formula  symmetry  system  method  remark  result  observed
Mg2La  Cmcm  -  PBE  -  density of states within about 0.4 eV of the Fermi level 0.776 states/eV per atom  -
phenacite-type Ge3N4  -  -1% isotropic strain within the (0001) plane  PBE  -  mean electron effective mass 0.24 m_e  -
39R-SiC  -  (0001) in-plane biaxial strain of +4.5%, no out-of-plane cell relaxation  GFN1-xTB (tight binding)  -  mean electron effective mass 0.69 m_e  unstrained SiC (α, P63mc): electron mass = 0.6 m_e (averaged effective mass)
MoSn  P213  -  WC  doubtful: it includes the strain energy of another functional's geometry  formation energy 0.24 eV/atom  -
wurtzite CdO  P63mc  +1% isotropic strain within the (11-20) plane  PET-OMat-S (machine-learned potential)  -  volume 17.2 Å³/atom  unstrained CdO (Fm-3m): volume = 12.94 Å³/atom (diffraction)
Fe4C  Pm-3m  spins alternating (111) planes  LDA  -  computed band gap 0.00 eV  -
B2 AgGd  Pm-3m  -  LDA  -  net magnetic moment 3.55 μB/atom  -
Bi3SbTe6  -  two-dimensional crystal, in-plane εxx = εyy = +3.2%  r2SCAN  -  mean distance to the nearest neighbour 3.078 Å; height between the outermost atoms 7.285 Å; shortest distance from Bi to its first shell of neighbours 3.047 Å; longest distance from Bi to its first shell of neighbours 3.359 Å  -
Ga4As3P  P-43m  -  PBE+D3(BJ)  -  volume 22.2 Å³/atom  -
Al2InGaO6  P-6m2  -  SevenNet-0 (machine-learned potential)  -  volume 11.2 Å³/atom  -
LiBrF  I4/mmm  -  r2SCAN  -  computed band gap 0.53 eV  -
CuAu-ordered GaAlN2  P-4m2  -3% [001] uniaxial strain  PBE  -  computed smallest direct gap 2.762 eV  -
Sc5InN6  C2/m  -  RPBE  -  hole mass (harmonic mean over directions) 0.524 m_e  -
SnZrTiS6  -  sheet  r2SCAN  -  computed smallest direct gap 1.226 eV  -
KBBF (KBe2BO3F2)  -  -0.75% isotropic strain within the (0001) plane  LDA  -  hole mass (harmonic mean over directions) 2.329 m_e  -
Zn2C  Fm-3m  -  HSE06  -  computed band gap 0.84 eV  -
HfTi2SiO8  C2/m  +1% isotropic strain within the (001) plane  PBE  -  volume 10.5 Å³/atom  -
tetragonal MoSi2  -  -  AM05  -  density of states within about 0.2 eV of the Fermi level 0.087 states/eV per atom  -
Ru3Ir  Pmm2  +3% biaxial strain in the (001) plane  PBE  -  density of states within about 0.2 eV of the Fermi level 0.931 states/eV per atom; energy relative to the unstrained cell 48.39 meV/atom; mean in-plane stress, positive in tension 17.64 GPa  -
rock salt MgSe  Fm-3m  -  PW91  -  mean electron effective mass 0.29 m_e  -
SnHgSeTe  R3m  -  r2SCAN  -  computed band gap 0.00 eV  -
LiBaBi  P-62m  +2% [0001] uniaxial strain  SevenNet-0 (machine-learned potential)  -  volume 35.4 Å³/atom  -
B2 ScAl  -  -  r2SCAN  -  elastic constant C44 99.06 GPa; Poisson's ratio (Hill average) 0.261  -
Cs2AgSbI6  P4/mmm  +3.6% isotropic strain within the (100) plane  WC  -  volume 45.2 Å³/atom  -
Ir2NiSi6  I4/mmm  -  PBEsol  -  density of states within about 0.2 eV of the Fermi level 0.267 states/eV per atom; shear modulus (Hill average) 39.69 GPa; Young's modulus (Hill average) 111.1 GPa; elastic constant C11 236.9 GPa; elastic constant C12 135.7 GPa; elastic constant C13 173.6 GPa  -
Gd2SeO  R-3m  -  PBEsol  -  largest spin moment on one atom 6.741 μB  -
BiPb2TaO6  Fm-3m  -  PBE  -  mean electron effective mass 0.33 m_e  -
MgZn4O5  C2/m  -  PBEsol  -  shear modulus (Hill average) 76.44 GPa; Young's modulus (Hill average) 200.9 GPa; Poisson's ratio (Hill average) 0.314; longitudinal speed of sound in a polycrystal 6.689 km/s; transverse speed of sound in a polycrystal 3.482 km/s  -
CrVO4  Cmmm  -  PBEsol  -  lattice constant a 6.291 Å; lattice constant b 6.354 Å; lattice constant c 2.847 Å; density 4.871 g/cm³; mean distance to the nearest neighbour 1.896 Å  -
alpha-Ga2O3  R-3c  -  SevenNet-0+D3(BJ) (machine-learned potential)  -  bulk modulus 212 GPa  bulk modulus = 220 GPa (powder, synchrotron X-ray diffraction in a diamond-anvil cell)
Zn5Se2Te3  R3m  -  r2SCAN  -  mean electron effective mass 0.13 m_e  -
MnCoPtNi  Pmmm  -  SevenNet-l3i5 (machine-learned potential)  without LO-TO splitting  highest zone-center phonon frequency 249 cm-1  -